Simulation summary

Crystal & Space group & Case & experimental value & Theory & Remark & Result \\
\hline
GaAl2Sb3 & Cm, no. 8 & chemically ordered, Cm & - & PBE & - & energy of formation -0.2 eV/atom \\
wurtzite InAs & P63mc & - & InAs (F-43m): Poisson's ratio = 0.282 (isotropic average of measured elastic constants), microindentation hardness = 380 kgf/mm², or 3.73 GPa, longitudinal speed of sound = 4.28 km/s, transverse speed of sound = 2.35 km/s; InAs (cubic, F-43m): Debye temperature = 248 K (300 K) & LDA & doubtful & elastic constant C44 22.26 GPa; Poisson's ratio (Hill average) 0.311; Vickers hardness (empirical estimate) 3.956 GPa; longitudinal speed of sound in a polycrystal 4.068 km/s; transverse speed of sound in a polycrystal 2.128 km/s; elastic Debye temperature 235.6 K \\
Hf2Si3Ge5 & I-4m2 & - & - & PBEsol & - & volume 24 Å³/atom \\
CoNi2Al3 & P4/mmm, no. 123 & +2% (001) biaxial strain & - & r²SCAN & - & net moment 0.1 μB/atom \\
Ba4PbHf5O15 & P4/mmm, no. 123 & - & - & r²SCAN & - & volume 14 Å³/atom \\
wurtzite InSb & P63mc, no. 186 & -1.5% (0001) biaxial strain & - & LDA & - & energy relative to the unstrained cell 4.793 meV/atom; mean in-plane stress, positive in tension -1.544 GPa \\
WC & P63mc, no. 186 & - & WC (P-6m2): volume = 10.38 Å³/atom (300 K, diffraction) & PBE & - & volume 13 Å³/atom \\
GaN & - & [11-20] axis strained by +1.5%, remaining dimensions unchanged & unstrained GaN (P63mc): highest zone-centre phonon = 692 cm⁻¹ (300 K, inelastic x-ray scattering) & GFN1-xTB (tight binding) & without LO-TO splitting & top optical phonon 455 cm-1 \\
TiGeO4 & Cmmm, no. 65 & - & - & r²SCAN & - & volume 10 Å³/atom \\
ordered Mg0.5Zn0.5GeO3 & R3, no. 146 & +3% (0001) biaxial strain & - & rigid-ion Morse (force field) & - & volume 10 Å³/atom \\
CdSiPSb & R3m, no. 160 & - & - & PBEsol & - & volume 25 Å³/atom \\
In5NAs4 & R3m, no. 160 & shear strain of +6.75% between the [0001] and [1-100] directions & - & LAK & - & density of states within about 0.2 eV of the Fermi level 0.055 states/eV per atom \\
ordered HfSn0.5Ge0.5O4 & Immm, no. 71 & - & - & SevenNet-l3i5+D3(BJ) (machine-learned potential) & - & energy of formation -2.6 eV/atom \\
PbSi5C6 & P3m1, no. 156 & - & - & PBEsol & - & lowest optical phonon at the zone centre (negative if imaginary) 68.26 cm⁻¹ \\
ZrNb2V3N6 & P3m1 & +2% uniaxial strain along [0001], other dimensions held & - & RPBE & - & density of states within about 0.4 eV of the Fermi level 0.422 states/eV per atom; energy relative to the unstrained cell 7.036 meV/atom; uniaxial stress, positive in tension 11.31 GPa \\
Ti2NbVO8 & Pmmm & +2% biaxial strain in the (100) plane, other dimensions held & - & PBEsol & - & mean distance to the nearest neighbour 1.975 Å; shortest distance from O to its first shell of neighbours 1.958 Å; longest distance from O to its first shell of neighbours 2.050 Å \\
zinc-blende BeSe & F-43m & -2% uniaxial strain along [110] & unstrained BeSe (zincblende, F-43m): smallest direct gap = 5.5 eV (direct gap at zone centre) & HSE06@PBE & - & calculated smallest direct gap 5.355 eV \\
Hg2Bi & P6/mmm, no. 191 & - & - & PBE & - & lowest optical phonon at the zone centre (negative if imaginary) -25.90 cm⁻¹ \\
Mg & Fm-3m & - & Mg (P63/mmc): Debye temperature = 318 K (mean value) & MEAM (force field) & - & elastic Debye temperature 377.4 K \\
AlAs & - & (001) biaxial strain, ε_∥ = -4.5%, ε_⊥ = 0 & unstrained AlAs (F-43m): band gap = 2.16 eV & GW (G0W0@PBE) & - & calculated band gap 1.8 eV \\
HfTi2C3 & C2/m & -1% uniaxial strain along [100] & - & PET-MAD-S 1.6 (machine-learned potential) & - & energy relative to the unstrained cell 1.358 meV/atom; uniaxial stress, positive in tension -3.942 GPa \\
Cu3Au-type Pd3Mn & - & - & Pd3Mn (I4/mmm): ordered moment = 4 μB (powder, for Mn, neutron diffraction) & PBEsol & - & density of states within about 0.2 eV of the Fermi level 1.006 states/eV per atom; mean Fermi velocity 3.224 10⁵ m/s; spin polarisation near the Fermi level -1.51 %; largest spin moment on one atom 3.722 μB \\
ordered WS0.75Se1.25 & P3m1, no. 156 & -2% (0001) biaxial strain & - & GFN1-xTB (tight binding) & - & mean electron mass 0.59 m_e \\
SnSi2 & I4/mmm & -1.5% biaxial strain in the (110) plane & - & PBEsol & - & volume 18 Å³/atom \\
rutile RuO2 & - & - & highest zone-centre phonon = 715 cm⁻¹ (rutile, B2g, highest of Raman-active modes only, Raman scattering) & GFN1-xTB (tight binding) & without LO-TO splitting & top optical phonon 528 cm-1 \\
ordered Ba0.5Sr0.5ZrO3 & P4/mmm, no. 123 & pressurized to 6 GPa & - & GW (G0W0@PBE) & - & calculated smallest direct gap 4.911 eV \\
Sn3S4Se2 & Cm & - & - & r2SCAN+D3(BJ) & doubtful & mean electron mass 0.39 m_e \\
BaNi2AsSb & I4mm, no. 107 & [001] axis strained uniaxially by +1.5% & - & r²SCAN & - & density of states within about 0.2 eV of the Fermi level 0.667 states/eV per atom \\
WC-type MoP & - & [0001] axis strained uniaxially by +0.8% & - & PBEsol & - & density of states within about 0.2 eV of the Fermi level 0.378 states/eV per atom; mean Fermi velocity 6.398 10⁵ m/s; energy relative to the unstrained cell 1.101 meV/atom; uniaxial stress, positive in tension 3.292 GPa \\
BaSrTe2O6 & Pm & - & - & PBE & doubtful: it includes the strain energy of another functional's geometry & energy of formation -1.7 eV/atom \\
ordered Ga0.6Al0.4P & Cm, no. 8 & [100] axis strained by -3%, remaining dimensions unchanged & - & LDA & - & mean distance to the nearest neighbour 2.307 Å; shortest distance from P to its first shell of neighbours 2.301 Å; longest distance from P to its first shell of neighbours 2.333 Å \\
AuCuPb4Sn4 & C2 & - & - & PBE & - & density of states within about 0.2 eV of the Fermi level 0.481 states/eV per atom \\